Simulation summary

crystal; space group; system; method; atomic volume [A^3/atom]; measured
MoAl2; P6/mmm; -; r2SCAN; 15.0; -
CaRh2Si2; I4/mmm; -; LDA; 15.9; -
YPd2Sn; Fm-3m; -; LDA; 18.2; volume 18.96 Å³/atom (diffraction)
ScAlN2; P-4m2; -; SCAN; 12.3; -
tetragonal CaC2; -; at 5 GPa; r2SCAN; 14.9; CaC2 (P-1) at ambient pressure: volume 16.32 Å³/atom (diffraction)
rocksalt MgS; -; -1% biaxial strain in the (001) plane; PBE+D3(BJ); 17.3; unstrained MgS (Fm-3m): volume 17.61 Å³/atom (diffraction)
Li4H3I; Pm-3m; -; PBEsol; 15.5; -
antifluorite Li2Se; -; -; r2SCAN; 17.9; volume 18.05 Å³/atom (diffraction)
Sc2AlN3; I4/mmm; +1.5% uniaxial strain along [001]; revPBE; 10.9; -
rocksalt YSe; -; -; PET-OMAD-S (machine-learned potential); 23.0; volume 23.76 Å³/atom (diffraction)
NbRuRhAl; P4mm; -; PBEsol; 14.3; -
body-centered tetragonal In; -; -1.2% uniaxial strain along [100]; r2SCAN; 26.3; unstrained In (I4/mmm): volume 25.49 Å³/atom (diffraction)
2H-SnS2; P-3m1; -1% biaxial strain in the (0001) plane; SevenNet-l3i5+D3(BJ) (machine-learned potential); 22.3; -
TiO2-II; Pbcn; -; MACE-MPA-0 (machine-learned potential); 10.6; TiO2 (P42/mnm): volume 10.38 Å³/atom (diffraction)
zincblende AlAs; -; at 1 GPa; PBE; 23.1; AlAs (F-43m) at ambient pressure: volume 22.67 Å³/atom (diffraction)
zincblende MgSe; F-43m; -; MACE-MPA-0 (machine-learned potential); 27.1; -